DFT results

With PET-OMat-S (machine-learned potential), we obtain for BaRhAl2 (space group R-3m, #166) a volume of 24.8 Å³ per atom.
With r2SCAN+SOC, we obtain for ordered Nb0.5Ta0.5SiC2 (space group P3m1, #156) (uniaxial strain ε = -1.6% along [11-20]) a volume of 12.2 Å³ per atom.
Calculations on YRbO2 (space group R-3m, #166) with MACE-MPA-0 (machine-learned potential) yield a volume of 20.3 Å³ per atom.
With DFT (r2SCAN), we obtain for CuInSSe (space group I212121, #24) (uniaxial strain ε = -2.25% along [001]) a volume of 22.7 Å³ per atom.
Calculations on ordered CdS0.2Se0.6Te0.2 (space group R3m, #160) with PBE0+SOC yield a volume of 29.4 Å³ per atom.
Experiment gives Pd (Fm-3m) a volume of 14.71 Å³/atom (diffraction). With GFN1-xTB (tight binding), we obtain for dhcp palladium a volume of 15.9 Å³ per atom.
Calculations on Sr4PbS5 (space group I4/mmm, #139) with PET-OMAD-S (machine-learned potential) yield a volume of 26.5 Å³ per atom.
In experiments on unstrained MoNi4 (I4/m), the volume is 11.66 Å³/atom (diffraction). With DFT (LDA), we obtain for D1a MoNi4 ((001) plane strained biaxially by -3%) a volume of 10.7 Å³ per atom.
Calculations on TiTaZnC (space group R3m, #160) with DFT (r2SCAN) yield a volume of 14.0 Å³ per atom.
With DFT-PBEsol, we obtain for Rb2NaRhH6 (space group P-3m1, #164) a volume of 17.6 Å³ per atom.
Calculations on Ag4CaP2 (space group R-3m) with DFT-PBEsol yield a volume of 18.0 Å³ per atom.
With GAM, we obtain for AuCdGaTe3 (space group Cm, #8) a volume of 35.1 Å³ per atom.
Calculations on SrPt3Ga2 (space group P6/mmm) with mBEEF yield a volume of 18.0 Å³ per atom.
With DFT-PBEsol, we obtain for In2Al5P3As4 (space group R3m) a volume of 23.2 Å³ per atom.
With DFT-PBEsol, we obtain for TiVC2 (space group P4/mmm, #123) a volume of 9.3 Å³ per atom.
With rVV10, we obtain for ruthenium tetroxide (space group I-42m, #121) (under an applied pressure of 6 GPa) a volume of 12.4 Å³ per atom.
Calculations on WCuAl2 (space group I4/mmm, #139) with DFT-PBEsol yield a volume of 14.1 Å³ per atom.
Calculations on Ba2AuIn3 (space group Cm, #8) with DFT-PBEsol yield a volume of 29.6 Å³ per atom.
Calculations on Y2Ir6B (space group Fm-3m) with hybrid DFT (HSE06) yield a volume of 15.1 Å³ per atom.
With DFT-PBEsol, we obtain for HfGe (space group P21/m, #11) a volume of 17.8 Å³ per atom.
Calculations on CuGaAl (space group F-43m) with rVV10 yield a volume of 16.5 Å³ per atom.
Calculations on TlGeSbI6 (space group P312, #149) with DFT (r2SCAN) yield a volume of 43.8 Å³ per atom.
Calculations on CaMg2N2 (space group P-3m1) with DFT-PBEsol yield a volume of 13.0 Å³ per atom.
Calculations on KYSe2 (space group R3m, #160) with DFT (r2SCAN) yield a volume of 29.3 Å³ per atom.